Ni₅AuCu₂In₄ [P3m1], Co replacing Cu (Co_Cu) (next to 3 Au, 5 In and 6 Ni), substitution level 1/6 by DFT (r2SCAN) -> density of states within about 0.4 eV of the Fermi level 0.520 states/eV per atom, spin polarisation near the Fermi level -8.55 %, largest spin moment on one atom 1.858 μB
(100)-oriented LiSrBi surface [P4/nmm], 9.6 Å thick layer by PET-OMAD-S (machine-learned potential) -> surface energy 0.68 J/m2
TaRhSi [Pnma] by DFT-LDA -> density of states within about 0.4 eV of the Fermi level 0.354 states/eV per atom
monoclinic LaVO₄, P replacing vanadium (P_V), doped with 12.5% phosphorus by hybrid DFT (HSE06) -> lattice constant a 6.686 Å, lattice constant b 7.262 Å, lattice constant c 8.380 Å, mean distance from the doped site to its 4 nearest neighbours 1.542 Å, change in volume per atom -0.861 %
(112̄0)-oriented Ta₂AlC surface [R3m], 7.7 Å thick layer by r²SCAN+D3(BJ)-ATM+SOC (remark: doubtful: it includes the strain energy of another functional's geometry) -> surface energy 3.21 J/m2
RuWO5 [Amm2], P substituting for O (next to 2 Ru and 1 W), 1 in 20 by AM05 -> density of states within about 0.4 eV of the Fermi level 0.254 states/eV per atom
(110)-oriented SrV₃O₈ surface [C2/m], 14.0 Å thick layer by HISS -> largest spin moment on one atom 0.840 μB
(010)-oriented NbW surface [Amm2], 11.2 Å thick layer by DFT (r2SCAN) -> surface energy 3.46 J/m2
CaGe2O5 [P-1] by hybrid DFT (HSE06) -> calculated widest gap near the Fermi level 4.625 eV, calculated gap between filled and empty levels 4.625 eV
hR24-WB3 [R-3m] by DFT (PBEsol) -> density of states within about 0.4 eV of the Fermi level 0.096 states/eV per atom
(110)-oriented Hf₅MoFe₄ surface [P4/mmm], 6.6 Å thick layer by DFT (PBEsol) -> density of states within about 0.2 eV of the Fermi level 1.225 states/eV per atom, spin polarisation near the Fermi level -31.08 %, largest spin moment on one atom 1.365 μB
ZnSnPAs [I212121] by DFT (PBEsol) -> shear modulus (Hill average) 36.35 GPa, Young's modulus (Hill average) 92.31 GPa, Poisson's ratio (Hill average) 0.270
CdSb2 [P-3m1], (0001) surface, 21.9 Å film by sX-LDA -> work function 5.30 eV
Fe₆Co₅Ni, (101̄0) thin film, thickness ≈ 10 Å, indexed as {211} in the underlying cubic cell, Pt substituted for the outermost Fe by DFT (PBEsol) -> net moment 1.89 μB/atom
Zn₃STe₂ [P6₃mc] by GW (G0W0@r²SCAN) -> calculated widest gap near the Fermi level 1.520 eV, calculated gap between filled and empty levels 1.520 eV
Mo₂Pd₃, (001) thin film, thickness ≈ 10 Å, indexed as {100} in the underlying cubic cell, Ag substituted for the outermost Pd by DFT (PBEsol) -> work function 4.31 eV
(112̄0)-oriented MgScAu₂Si₂ surface [P6̄m2], 4.2 Å thick layer by hybrid DFT (HSE06) -> density of states within about 0.2 eV of the Fermi level 0.524 states/eV per atom
WMoS₂Se₂ [Pmc2₁], 2D sheet, 1-layer by vdW-DF3-opt2 -> calculated smallest direct gap 1.612 eV; vs experiment: WMoS2Se2 (alloy, P63/mmc): optical gap = 1.74 eV (nanostructure, UV-Vis absorbance)
CsRbMg₄Hg₄As₆ [Fmmm] by DFT (r2SCAN) (remark: doubtful) -> hole mass (harmonic mean over directions) 0.176 m_e
Zr₆AuBi₂ [P31m], Hf replacing Zr (Hf_Zr) (11-fold site), substitution level 1/18 by DFT (r2SCAN) -> substitution energy 0.43 eV
Hf3C2Sn [P63/mmc], neutral Sn vacancy, 36-atom cell, from the pure elements by DFT (r2SCAN) -> defect formation energy 2.55 eV
(112̄0)-oriented Pt₃CuAl₆ surface [P3m1], 6.3 Å thick layer by PET-OMAD-S (machine-learned potential) -> surface energy 1.40 J/m2
Rb₂KTa₃O₉ [P3m1] by DFT (PBEsol) -> energy of formation -2.68 eV/atom
Co₄GaAl₃ [Pmmm], Ge replacing Al (Ge_Al) (site 2 of 2), substitution level 1/12 by DFT-LDA (remark: doubtful: it includes the strain energy of another functional's geometry) -> substitution energy 1.02 eV
(101)-oriented MgGa₂Te₄ surface [I4̄2m], 16.1 Å thick layer by HISS -> calculated smallest direct gap 2.042 eV
CuNb₂O₆ [P1̄], Fe replacing Cu (Fe_Cu), substitution level 1/4 by DFT (r2SCAN) (remark: not the ground state) -> calculated widest gap near the Fermi level 0.714 eV, calculated gap between filled and empty levels 0.049 eV; vs experiment: CuNb2O6 (phase not stated): band gap = 1.9 eV (powder, p-type, solution combustion synthesis, calcined at 600 C)
Al₂NP [P3m1], neutral N-site vacancy (V_N) (site 1 of 2), 32-atom supercell, elemental reference states by hybrid DFT (HSE06) (remark: doubtful: it includes the strain energy of another functional's geometry) -> defect formation energy 4.64 eV
Zn₃Mo₂O₉ [P2₁/m], Ga replacing Mo (Ga_Mo) (site 2 of 2), substitution level 1/4 by MS0 -> net spin moment of the cell 3 μB, largest spin moment on one atom 0.715 μB
(110)-oriented MgNi₂Al surface [Fm3̄m], 10.3 Å thick layer by HISS -> calculated band gap 0.00 eV
BeHg₅Te₆ [Cm] by DFT (PBEsol) -> energy of formation -0.16 eV/atom
Sr2MnO3F [P4/nmm], (100) surface, 3.8 Å film by hybrid DFT (HSE06) (remark: not the ground state) -> ionization energy 4.89 eV
(100)-oriented CaMg₅Ag₂ surface [Immm], 5.4 Å thick layer by hybrid DFT (HSE06) -> work function 3.49 eV